First-principles data

## wurtzite AlN [P63mc], B on Al's site next to Si on Al's site, in its lowest form at each charge
HSE results
remark: not checked against measurements
V_rel (q = -1, EF = VBM): -4.9 Å3
relaxation volume (charge state -1, electron reservoir at the CBM): -11.9 Å3
sensitivity of the defect formation energy to biaxial tensile strain in the (001) plane, charge state -1, electron chemical potential at the VBM: -3 meV/%
strain derivative of the defect formation energy for uniaxial stress along [100] (tensile strain positive), charge state -1, EF at the VBM, minimum over defect orientations: -60 meV/%
maximum strain derivative of the defect formation energy over orientations, uniaxial tension along [100], charge state -1, Fermi level at the VBM: 89 meV/%

## hydroxyl-covered monoclinic ZrO2(-111) with 4.5 bridged OH groups per nm², band of the O-H stretch of OH bonded to two Zr (the lower in wavenumber of 2 such; one mode per cell) at the reacting site after the step O-H* + HfCl4 → O-HfCl3* + HCl, slab model with a cell area of 1.3 nm²
rev-vdW-DF2 results
remark: such values missed their lab check in r2SCAN+rVV10; the product may have lower forms
harmonic frequency: 3585 cm^-1

## isolated system of one neutral magnesium atom and one neutral zirconium atom, lowest-energy state found, zero impact parameter, as a function of c.m. collision energy
scalar-relativistic ωB97M-V results
remark: not checked against measurements
r_min(E = 1 eV): 2.324 Å
r_min(E = 3 eV): 2.019 Å
r_min(E = 10 eV): 1.623 Å
r_min(E = 30 eV): 1.315 Å
r_min(E = 100 eV): 0.995 Å
r_min(E = 300 eV): 0.718 Å

## non-crystalline In–Ga–Zn oxide with [In]:[Ga]:[Zn] = 2:1:1, O atom (bonded to 1 In, 1 Ga and 1 Zn; 3.99 Å from the defect) at interstitial H (charge +1; as a hydroxyl; nearest metals Zn at 2.6 Å, In at 2.6 Å, In at 2.6 Å, Zn at 3.0 Å and Ga at 3.0 Å)
HSE06 on r²SCAN geometries results
remark: such values missed their lab check; a learned potential made the glass
oxygen-17 quadrupolar coupling C_Q: 4.11 MHz

## zinc-blende Si0.5Ge0.5 [F-43m, cubic], Ge_i, alloy with ordered site occupancies, energetically preferred defect structure taken separately for each charge
r²SCAN results
remark: the same atoms are lower as another defect; not checked against measurements
(+2/0) defect level above the top of the valence band: 0.30 eV
rate of change with pressure of ET − EV for the (+2/0) level: -7 meV/GPa
pressure derivative of the (+2/0) level depth below the conduction-band minimum: -11 meV/GPa

## bixbyite indium(III) oxide, Mg_In, charge 0, spin 1/2, on the In site with 6 O at a mean 2.19 Å, about C2 symmetry, nucleus: In with 6 O at 2.12 to 2.24 Å, 4.45 Å from the atom with the most spin, mean of 2 alike
DD-PBE0 on HSE06 geometries results
remark: a lower, rearranged state exists
quadrupolar coupling constant CQ of ¹¹⁵In: 141 MHz
Voronoi atomic spin population ρ: 0.000 electrons

## bare Ru(0001), MoO2Cl2 adsorbed on a full inhibitor layer of trimethoxy(propyl)silane (bound by Si(nPr)(OMe)3 → SiC6H15O3* + ½ H2; 1.9 per nm²), less one molecule per cell,, 1.57 nm² cell
rev-vdW-DF2//r²SCAN+rVV10 results
remark: not checked against measurements
molecular adsorption energy (negative if bound): -2.89 eV

## Al5W [P6_322, hexagonal], V_Al, Al sublattice, 6g sites
r²SCAN + dilute-defect thermodynamics results
remark: not checked against measurements
effective energy of formation of the defect at low temperature, stoichiometric crystal: 1.55 eV

## amorphous In-Ga-Zn oxide (In:Ga:Zn = 10:1:1), O atom (bonded to 4 In; 3.48 Å from the defect) at an O vacancy (charge 0; the missing O was bonded to 3 In; nearest metals In at 1.8 Å, In at 2.3 Å, In at 2.3 Å, In at 3.1 Å and In at 3.6 Å)
r²SCAN results
remark: such values missed their lab check; a learned potential made the glass; it may ionize in a larger cell
oxygen-17 quadrupolar coupling C_Q: 1.90 MHz
electric-field-gradient (EFG) asymmetry η: 0.64

## non-crystalline In–Ga–Zn oxide with [In]:[Ga]:[Zn] = 3:1:2, O atom (bonded to 1 In, 1 Ga and 1 Zn at 1.87 to 2.13 Å), non-defective cell, melt-quench realization 5
HSE06 on r²SCAN geometries results
remark: such values missed their lab check; a learned potential made the glass
oxygen-17 quadrupolar coupling C_Q: 3.67 MHz

## gas-phase electron-impact dissociative ionization Ni(CO)3(NH3) + e⁻ → NH3⁺ + Ni(CO)3 + 2e⁻
ωB97M-V//ωB97X-D3(BJ) results
remark: not checked against measurements
thermochemical threshold at 0 K: 10.66 eV

## MoOI2 adsorbed on Mo(110)
rev-vdW-DF2 results
remark: some starts fell apart, so it may be short-lived
change in zero-point energy upon adsorption: 0.02 eV
Bader charge on the adsorbate (net): -1.54 e
adsorption-induced work function shift Δφ for a surface area of 1.12 nm² per adsorbate: -0.60 eV
highest harmonic wavenumber of the adsorbate: 409 cm^-1

## rock salt AlN with Zn on 4.17% of the cation sites and Zr on 4.17% of the cation sites, stress-free, one quasi-random Al44Zn2Zr2N48 cell
r²SCAN+rVV10 results
volume per cation: 17.01 Å3

## ferroelectric LiNbO3 [R3c], Ce on Li's site
DD-RSH-CAM results
remark: this charge state isn't settled
closest cerium–oxygen distance, charge state +1: 2.25 Å
cerium displacement from the lattice site in the +1 charge state: 0.57 Å
closest cerium–oxygen distance, charge state -3: 2.22 Å
cerium displacement from the lattice site in the -3 charge state: 0.59 Å

## the aqueous cleavage of the Si-C bond of Si(OH)3-CH2OH (a cluster model of a low-k film, as made or after a plasma) by acid hydrolysis with H3O⁺, 3 further explicit waters, etchant at 1 mol/L, dissociative path
ωB97M-V/SMD//B3LYP-D4 results
remark: this method missed its lab check; no saddle was found, so a constrained structure stands in for it; probably too high, as the hydronium must stay beside the bond
ΔG_TS2 (Si-O bond forming + H transfer, T = 25 °C, relative to the free reactants): 130.1 kJ mol⁻¹

## fluorinated wurtzite ZnO(0001), with 5.6 bridging F per nm²
PBEsol ΔSCF on r²SCAN+rVV10 geometries results
remark: its lab check passed, but had no case like this; the slab has an unscreened polarization field
O 1s core-level binding energy of an interior atom about 5 Å below the surface (relative to vacuum, calibrated against one experimental peak): 536.15 eV

## antipolar orthorhombic (Pbca) Hf0.5Zr0.5O2 with Ga on 6.25% of the cation sites, Sc on 6.25% of the cation sites and compensating vacancies on 3.12% of the O sites, stress-free, one quasi-random Hf14Zr14Ga2Sc2O62 cell
r²SCAN results
remark: not checked against measurements
shortest cell edge in the pseudocubic setting: 5.028 Å
intermediate pseudo-cubic cell parameter: 5.069 Å
longest pseudocubic lattice constant: 5.217 Å

## dissociation of adsorbed RhO(CH2CHCH2) into adsorbed Rh(CH2CHCH2) and O on Rh(111)
RPBE//rev-vdW-DF2 results
remark: this method puts whole depositions too far uphill
ΔE_rxn (species adsorbed separately): -0.14 eV

## Cl adlayer on the Al-terminated RuAl(100) surface, periodic surface cell of 1.07 square nanometres
rev-vdW-DF2 results
work function at a coverage of 7.4 per nm²: 6.15 eV
mean atoms-in-molecules (Bader) net charge per adsorbate at 7.4 per square nanometre: -0.80 e
work function at a coverage of 9.3 per nm²: 6.25 eV
mean atoms-in-molecules (Bader) net charge per adsorbate at 9.3 per square nanometre: -0.79 e
work function at a coverage of 10.2 per nm²: 6.14 eV
mean atoms-in-molecules (Bader) net charge per adsorbate at 10.2 per square nanometre: -0.79 e

## gaseous RuCl2(CO)4⁺, doublet, cation of: tetracarbonyldichlororuthenium
ωB97X-D3(BJ) results
ZPE: 1.021 eV

## a-InGaZnO4 model prepared by cooling at 270 K/ps, Ga atom (bonded to 5 O; 3.51 Å from the defect) at an O vacancy holding one H (charge -1; as H on metal; the missing O was bonded to 1 In and 3 Zn; nearest metals In at 1.6 Å, In at 1.8 Å, Zn at 2.0 Å, Zn at 3.6 Å and In at 3.9 Å)
r²SCAN results
remark: not checked against measurements; a learned potential made the glass; metals trap two of the electrons, and in HSE06 such forms are almost never as stable as charge +1; includes a lasting rearrangement of the glass; without the cell's charged background, about 0.2 eV higher per unit of positive charge; with the core hole its sign may differ
initial-state Ga 1s core-level shift (CLS) from the mean Ga binding energy in the defect-free film: -0.12 eV
initial-state gallium 1s core-electron binding energy minus that of the same atom without the defect: 0.03 eV

## Y–O bond cleavage in Y(OH)F(H2O)-OY(OH)2(H2O) (a cluster model of Y2O3) by H3PO4 in aqueous solution, with 3 extra explicit water molecules and 1 M etchant, route where the new group first attaches to the metal
ωB97M-V/C-PCM//B3LYP-D4 results
remark: this method missed its lab check; includes the metal's uptake of water; the metal may hold too few waters; forms with a further bridge, which can be much lower, were left out
relative Gibbs energy of the post-reaction complex (25 °C, separated reactants as zero): -180.4 kJ mol⁻¹

## gallium arsenide [F-43m, cubic], stretched along [111] with all other stress components relaxed to a constant 2 GPa hydrostatic tension, stress and strain in excess of their hydrostatic values
r²SCAN results
minimum eigenvalue of the acoustic tensor at 12.5% tensile strain: 18.8 GPa

## Na2Tl [C222_1, orthorhombic], lattice constants a < c < b
r²SCAN results
unit-cell parameter a: 8.842 Å
cell length b: 13.886 Å
unit cell dimension c: 11.604 Å
expt.: a = 8.88, b = 13.935, c = 11.693 Å (diffraction, on the paper's own axes)